DFT results

With r²SCAN, we obtain for ordered Si1.5Sn0.5C (P321) a volume of 15 Å³/atom.
With WC, we obtain for a (0001)-oriented slab of Ti3Pb (t ≈ 10 Å, outermost Pb atoms replaced with Al) a density of states within about 0.2 eV of the Fermi level of 1.343 states/eV per atom, a spin polarisation near the Fermi level of 14.69 % and a largest spin moment on one atom of 0.467 μB.
Calculations on MgSc2Ga2 (P4/mbm) with PBEsol yield a density of states within about 0.4 eV of the Fermi level of 0.701 states/eV per atom.
With LDA, we obtain for TiGeSi(001) (C2/c) (8.6 Å thick layer) (remark: doubtful: it includes the strain energy of another functional's geometry) a surface energy of 2.0 J/m2.
Calculations on B1 titanium carbide(001) (12.9 Å thick layer) with PBEsol yield a density of states within about 0.2 eV of the Fermi level of 0.132 states/eV per atom.
With PET-OMAD-S+D3(BJ) (machine-learned potential), we obtain for CaCd2P2(11-20) (P-3m1) (4.3 Å thick layer) a surface energy of 1.1 J/m2.
With PET-OMat-S (machine-learned potential), we obtain for Ca2Pd2Ge(100) (Fdd2) (7.4 Å thick layer) a surface energy of 1.0 J/m2.
Calculations on the (001) surface plane of InTe (indium monotelluride) (Fm-3m) (15.7 Å thick layer) with rVV10 yield a density of states within about 0.2 eV of the Fermi level of 0.518 states/eV per atom.
With PBE, we obtain for TaNb3P4 (C2) a volume of 16 Å³/atom.
Calculations on Au at the Cd position in CdZn2S3 (I-4m2) (1 of 5 replaced) with PBE+D3 (remark: doubtful: the moment doesn't fit the electron count, so bands are partly filled on this k-mesh) yield a net spin moment of the cell of 0.852 μB and a largest spin moment on one atom of 0.213 μB.
With HSE06, we obtain for ScPO4 (I-4) a calculated band gap of 6.7 eV. As measured, ScPO4 (I41/amd) has an optical gap of 7.0 eV (single crystal, excitonic).
Calculations on BeTiNi2 (P4/mmm) with TPSS (remark: doubtful: it includes the strain energy of another functional's geometry) yield an energy of formation of -0.4 eV/atom.
With PBE+D3(BJ), we obtain for a 2D sheet of Sb6STe8 (C2/m) (1-layer slab) a mean electron mass of 0.11 m_e.
Calculations on rutile germania(001) (P4_2/mnm) (7.2 Å thick layer) with SevenNet-l3i5 (machine-learned potential) yield a surface energy of 1.9 J/m2.
Calculations on a neutral W vacancy defect (next to 3 S and 3 Se) in ordered WS1.5Se0.5 (P-3m1) (pure-element reservoirs, 36-atom supercell) with PET-OMat-S (machine-learned potential) (remark: doubtful: it includes the strain energy of another functional's geometry) yield a defect formation energy of 4.7 eV.
With LAK, we obtain for PbSiGe2 (Pmm2) a density of states within about 0.4 eV of the Fermi level of 0.045 states/eV per atom.
With PBEsol, we obtain for Li3Ga2AlS6 (C2/m) a volume of 16 Å³/atom.
With MACE-MPA-0 (machine-learned potential), we obtain for Ni2Au (C2/m) a lowest optical phonon at the zone centre (negative if imaginary) of 53.46 cm⁻¹.
With LAK, we obtain for a neutral Al antisite on the Cu site (13-fold site) in Ag2Cu2Al (I4mm) (pure-element reservoirs, 25-atom supercell) (remark: doubtful: it includes the strain energy of another functional's geometry) a defect formation energy of -0.3 eV.
With PBE, we obtain for Sc at the Hf position in delta-hafnium nitride (1 of 27 replaced) a density of states within about 0.4 eV of the Fermi level of 0.279 states/eV per atom.
With PET-OMat-S (machine-learned potential), we obtain for a neutral Cd antisite on the Mn site in CdMnSSe (R3m) (pure-element reservoirs, 32-atom supercell) a defect formation energy of -0.1 eV.
Calculations on a neutral Ag antisite on the Cu site in AgCu3O2 (R-3m) (24 atoms/cell) with optB88-vdW yield a calculated widest gap near the Fermi level of 0.708 eV and a calculated gap between filled and empty levels of 0.708 eV.
Calculations on PbSbAsO6(11-20) (P312) (5.2 Å thick layer) with HSE06@PBE yield a calculated smallest direct gap of 4.442 eV.
Calculations on a 2D sheet of ordered Hf0.5Zr0.5S3 with HSE03 yield an ionization energy of 6.4 eV.